First-principles data

Al4N3P (space group Pm, no. 6), +3% biaxial strain parallel to (001) by HSE06 (remark: without LO-TO splitting) => top zone-centre optical mode 704 cm^-1
YSc4InN6 (space group P3m1, no. 156) by r²SCAN => cell parameter a 3.258 angstrom, lattice parameter c 15.82 angstrom, calculated density 5.339 g cm⁻³, ⟨dNN⟩ 2.282 angstrom
PdPt5Cu2 (space group I4/mmm, no. 139) by r²SCAN => V/N 14 Å³ per atom
Co2C (space group Pnnm) by r²SCAN => V/N 9 Å³ per atom [expt.: volume = 9.38 Å³/atom (diffraction)]
MgAgCl3 (space group P-31m, no. 162), (11-20) plane strained biaxially by +2.4%, remaining dimensions unchanged by HSE06 => computed Eg 4.6 eV
Au2Cu3 (space group R-3m, no. 166) by PBEsol => V/N 15 Å³ per atom
RbRhTe2 (space group R-3m, no. 166), same cell size and shape as KRhTe2 by r²SCAN (remark: without LO-TO splitting) => top zone-centre optical mode 199 cm^-1
Sc2HfIr3 (space group P2/m, no. 10) by HSE06 => V/N 17 Å³ per atom
Ni4ZnAs3 (space group P-6m2, no. 187) by PET-OMat-S (machine-learned potential) => V/N 14 Å³ per atom
KBaSb (space group P63/mmc) by HSE06 => computed Eg 0.6 eV
InAl5Sb6 (space group C222) by PET-OMAD-S (machine-learned potential) => bulk modulus B0 50 GPa
Ga2SeTe2 (space group Cc, no. 9), -1.5% biaxial strain parallel to (010) by r²SCAN (remark: without LO-TO splitting) => top zone-centre optical mode 272 cm^-1
YNi4Sn (space group Cmmm, no. 65) by HSE06 => Debye temperature (elastic) 368.2 K
MgCdZn2Te4 (space group R3m, no. 160) by r²SCAN => calculated density 5.123 g cm⁻³, ⟨dNN⟩ 2.694 angstrom, cell parameter a 4.452 angstrom, lattice parameter c 44.06 angstrom, avg. NN distance at the Te site (4 neighbors) 2.737 angstrom
AgZn2AlS4 (space group I-42m) by r2SCAN+D4 => V/N 20 Å³ per atom
InAlN2 (space group R3m, no. 160), +3% biaxial strain parallel to (10-10) by B3PW91 => computed Eg 1.9 eV [expt.: Al0.5In0.5N (alloy, wurtzite, P63mc): optical gap = 2.56 eV (film, sputtered on sapphire, degenerate n-type 10^20-10^21 cm-3, Burstein-Moss shifted)]
In2AlPAs2 (space group Cm, no. 8) by rev-vdW-DF2 => directionally averaged hole effective mass (harmonic mean) 0.092 m_e
CaAgGa3 (space group I-4m2, no. 119), same cell size and shape as CaMgGa3 by PBEsol => ρλ along the c-axis 14.99 10⁻¹⁶ Ω m²
LaMoN3 (space group Pmc21, no. 26) by PBEsol => frequency of the lowest Γ-point optical mode (negative values denote imaginary frequencies) -147.3 cm^-1
Al4SnSiTe2 (space group I-4, no. 82) by r²SCAN (remark: without LO-TO splitting) => top zone-centre optical mode 431 cm^-1
HfCo3B (space group Pm-3m, no. 221) by BEEF-vdW => arithmetic mean of the Voigt and Reuss shear moduli 105.2 GPa, Young's modulus E in the Hill approximation 271.1 GPa, elastic constant C11 420.5 GPa, elastic constant C12 109.8 GPa, elastic constant C44 80.70 GPa, Poisson's ratio (Voigt–Reuss–Hill average) 0.288
Ba3LaO4 (space group C2/m, no. 12), -1.5% biaxial strain parallel to (001) by PBEsol => V/N 19 Å³ per atom
Ge4C (space group R3m), +3% biaxial strain in the (0001) plane, other dimensions held by PET-OMat-S (machine-learned potential) => E_strained − E_unstrained 16.65 meV atom⁻¹, ⟨σ∥⟩ (tension positive) 4.433 GPa
C5Si3 (space group Pm, no. 6) by r²SCAN => V/N 9 Å³ per atom